Computed values

Ag2CO3 (P21/m) | PBEsol | unit-cell parameter a 3.141 Å | length of lattice vector b 9.585 Å | cell length c 4.948 Å; vs expt.: a = 4.852, b = 9.549, c = 3.254 Å (295 K, synchrotron X-ray powder diffraction, on the paper's own axes)
Ti5InBi2 (I4/mcm, no. 140) | HSE06 | theoretical band gap 0.00 eV
Zr2TiRuN4 (P21/m, no. 11), (010) surface, 6.4 Å film | r2SCAN | theoretical band gap 0.00 eV
Au (R-3m, no. 166), (0001) surface, 7.1 Å film | HSE06 (remark: doubtful) | work function Φ 5.25 eV; vs expt.: Au (Fm-3m): work function 5 eV
Mg2HgZnTe4 (Pm), neutral Te vacancy (next to 1 Hg and 3 Mg), 32-atom cell | SOGGA11-X | theoretical maximum bandgap in the neighbourhood of the Fermi energy 3.437 eV | theoretical occupied-unoccupied gap 3.437 eV
ordered InTe0.5Se0.5 (Cm, no. 8), 2D sheet, 2 layers | HSE06+D3 (remark: doubtful) | CBM depth below vacuum 3.83 eV
In2Te5(I) | evGW0@r²SCAN | theoretical maximum bandgap in the neighbourhood of the Fermi energy 1.460 eV | theoretical occupied-unoccupied gap 1.460 eV
V6GaNi (Pm-3) | v2-sregTM | total magnetic moment per atom 0.27 μ_B/atom